Computed values

Crystal & Symmetry & System & Theory & Remark & Volume [Å³ per atom] & experiment \\
\hline
CrHf₅N₆ & C2/m, no. 12 & - & r2SCAN+rVV10 & not the ground state & 11.1 & - \\
MoW₆ & C2/m, no. 12 & - & GFN1-xTB (tight binding) & - & 17.3 & - \\
barium zinc oxide & P4/nmm, no. 129 & - & rigid-ion Morse (force field) & - & 14.8 & BaZnO2 (P3121): volume 16.84 Å³/atom (diffraction) \\
Hg₂S₅SnZn₂ & C222₁, no. 20 & - & GGA-PBEsol & - & 24.0 & - \\
ordered Sc₂SnTe₀.₂₅Se₀.₇₅ & R-3m, no. 166 & - & GGA-PBEsol & - & 22.7 & - \\
CFeLaN & P4/nmm, no. 129 & P = 20 GPa & OFR2 & - & 11.1 & - \\
GaPd & Pm-3m, no. 221 & - & PET-MAD-S 1.6 (machine-learned potential) & - & 14.5 & GaPd (P213): volume 14.68 Å³/atom (295 K, diffraction) \\
GeN₂Sc₃ & P6₃/mmc, no. 194 & P = 6 GPa & GGA-PBEsol & - & 13.2 & - \\
Bi₂GaGe & Fm-3m, no. 225 & - & DFT-LDA & - & 24.1 & - \\
AgRu & Pm-3m, no. 221 & - & vdW-DF2 & - & 17.3 & - \\
ordered GaTe₀.₁₂₅Se₀.₅S₀.₃₇₅ & P3m1, no. 156 & P = 4 GPa & HSE06+D3 & - & 22.0 & - \\
CrF₆Zn & R-3, no. 148 & - & r²SCAN & - & 11.9 & - \\
CrN₄TiZr₂ & R3m, no. 160 & - & GGA-PBEsol & - & 10.3 & - \\
AgTlMnTe2 & F222 & at 1.5 GPa & r²SCAN & - & 27.9 & - \\
AsBa₂BiCu₂ & P-6m2, no. 187 & P = 1 GPa & r²SCAN & - & 27.4 & - \\
AuCs₅O₂Se & P4/mmm, no. 123 & - & DFT-LDA & - & 34.5 & - \\